First-principles data

Within PBE, beta-gallium(III) nitride (remark: without LO-TO splitting) is found to have a highest-frequency Γ mode without LO–TO splitting of 517 1/cm. Experimentally, it has a highest zone-centre phonon of 552 cm⁻¹.

Within MACE-MPA-0 (machine-learned potential), Ag3Cl2Br (P-6m2, hexagonal) (on the lattice of Na3Cl2Br) (remark: without LO-TO splitting) is found to have a highest-frequency Γ mode without LO–TO splitting of 183 1/cm.

WV3Si2Ge2 (Pm) was studied in SevenNet-0 (machine-learned potential) (remark: doubtful: it relaxed to a cell whose proportions differ from the given one's by over 8%; without LO-TO splitting), where its highest-frequency Γ mode without LO–TO splitting equals 405 1/cm.

titania-II was studied in PBEsol (remark: without LO-TO splitting), where its highest-frequency Γ mode without LO–TO splitting equals 804 1/cm. Measurements on TiO2 (rutile, P42/mnm) find a highest zone-centre phonon of 826 cm⁻¹ (Raman-active B2g mode).

A sheet of WTe2 (-0.5% biaxial strain in its plane) was studied in Stillinger-Weber (force field) (remark: without LO-TO splitting), where its highest-frequency Γ mode without LO–TO splitting equals 264 1/cm.

Within SevenNet-0 (machine-learned potential), AuGaSSe (I212121) (remark: doubtful: it relaxed to a cell whose proportions differ from the given one's by over 8%; without LO-TO splitting) is found to have a highest-frequency Γ mode without LO–TO splitting of 283 1/cm.

Within PBEsol, copper scandium oxide (P6_3/mmc, hexagonal) (on the lattice of CuGaO2) (remark: without LO-TO splitting) is found to have a highest-frequency Γ mode without LO–TO splitting of 819 1/cm.

InAlPAs (R3m, rhombohedral) (-1.5% biaxial strain in the (0001) plane) was studied in GFN1-xTB (tight binding) (remark: without LO-TO splitting), where its highest-frequency Γ mode without LO–TO splitting equals 406 1/cm.

ZrV2N3 (Immm, orthorhombic) was studied in MACE-MPA-0 (machine-learned potential) (remark: without LO-TO splitting), where its highest-frequency Γ mode without LO–TO splitting equals 546 1/cm.

Within PBEsol, potassium bromide (Fm-3m, cubic) (on the lattice of KCl) (remark: without LO-TO splitting) is found to have a highest-frequency Γ mode without LO–TO splitting of 154 1/cm. Experimentally, KBr (Fm-3m) has a highest zone-centre phonon of 115 cm⁻¹ (film, far-infrared transmission).

La2ScAlO6 (C2/m, monoclinic) was studied in SevenNet-0 (machine-learned potential) (remark: without LO-TO splitting), where its highest-frequency Γ mode without LO–TO splitting equals 686 1/cm.

InLuO3 (R32, rhombohedral) was studied in PBE (remark: without LO-TO splitting), where its highest-frequency Γ mode without LO–TO splitting equals 574 1/cm.

3C-carborundum (+2.4% uniaxial strain along [001], other dimensions held) was studied in PBEsol (remark: without LO-TO splitting), where its highest-frequency Γ mode without LO–TO splitting equals 768 1/cm. In the lab, unstrained SiC (3C (zinc blende), F-43m) shows a highest zone-centre phonon of 797.5 cm⁻¹ (292 K, FTIR reflectance).

Within PET-OMat-S+D3(BJ) (machine-learned potential), PbCdI4 (P3m1, trigonal) (remark: without LO-TO splitting) is found to have a highest-frequency Γ mode without LO–TO splitting of 137 1/cm.

Mo3Al5 (P4/mmm) was studied in EAM (force field) (remark: without LO-TO splitting), where its highest-frequency Γ mode without LO–TO splitting equals 270 1/cm.

fluorite-type CoSi2 (Fm-3m) was studied in SevenNet-0 (machine-learned potential) (remark: without LO-TO splitting), where its highest-frequency Γ mode without LO–TO splitting equals 319 1/cm.